Calculated properties

At the r2SCAN level, the hexagonal PtBe₄Al (101̄0) surface [P6̄m2] shows a surface energy γ of 1.44 J/m².
According to AMSET without the carriers' screening of phonons (r2SCAN's bands fitted to HSE06's, with spin-orbit coupling), monoclinic CsRh₅S₈ [C2/m] (temperature: 600, bands: hse06, carriers: holes, doping: 19) has a p-type carrier mobility at 600 K computed with AMSET of 10 cm²/(V s), an AMSET hole mobility along the second-best axis at 600 K of 7 cm²/(V s), a fraction of hole scattering due to polar phonons in the pure crystal at 600 K of 94 %, an inverse hole lifetime due to polar phonons in the impurity-free crystal at 600 K of 110.7 per ps, a μp from AMSET at 600 K and 10¹⁹ holes/cm³ of 9 cm²/(V s) and a hole conductivity σp from AMSET (10¹⁹ holes/cm³, 600 K) of 15 S/cm.
At the r2SCAN+rVV10 level, rhombohedral KPt₂S₃ [R3̄m] shows a computed direct band gap of 1.35 eV.
According to r2SCAN, the monoclinic CaO₂ (101̄) surface [C2/c] has a surface energy γ of 0.55 J/m².
At the r2SCAN+U level, NaMo2O4 [P-1] shows a magnetic moment of 0.00 Bohr magnetons per atom.
At the HSE06 level, CdMn3SeS3 [P3m1] shows a computed direct band gap of 2.11 eV.
According to r2SCAN, orthorhombic B₂AsP [Pmn2₁] has an enthalpy of formation of -0.28 eV/atom.
At the r2SCAN+U level, the monoclinic WMoO₆ (010) surface [P2₁/c] (remark: perhaps lowered by a distortion) shows a surface energy γ of 0.55 J/m².
At the HSE06+D3 level, trigonal SbSiTe₃ [P3̄1c] shows a computed direct band gap of 0.71 eV, a ρ_calc of 5.93 g/cm^3 and an energy relative to competing phases of -23 meV per atom. As measured, SbSiTe3 (R-3) has a band gap of 0.6 eV (powder, optical absorption edge).
At the r2SCAN level, orthorhombic AgNi₄F₁₂ [Pnnn] (remark: the magnetic order is undecided) shows a maximum local magnetic moment of 1.57 Bohr magnetons and a saturation magnetization of 0.06 T.
According to r2SCAN+rVV10, orthorhombic PHF₄ [P2₁2₁2₁] has a ρ_calc of 2.52 g/cm^3, an energy relative to competing phases of 28 meV per atom and a cohesive energy Ec of 3.85 eV/atom.
According to r2SCAN+rVV10, BiCdI2 [P-3m1] has a magnetic moment of 0.00 Bohr magnetons per atom.
According to r2SCAN, monoclinic Ag₂AuGe₂Si₃P₆ [Cm] has a shear modulus of elasticity of 45 GPa and a Young's modulus E of 116 GPa.
At the r2SCAN, for the best-conducting or the mean polarisation level, C17H50Br [P1] (remark: above a zero of ε1 at 0.69 eV that is too damped to count) shows a lowest plasmon excitation energy (polarization-averaged or polarized along the best-conducting direction) of 2.39 eV.
At the rev-vdW-DF2 level, trigonal WN₂H₂ [P3̄m1] shows a magnetic moment of 0.00 Bohr magnetons per atom.
According to PBEsol, orthorhombic Rb₄O [Pbam] has a ρ(300 K) for 8 nm × 8 nm wire of 34.4 μΩ-cm.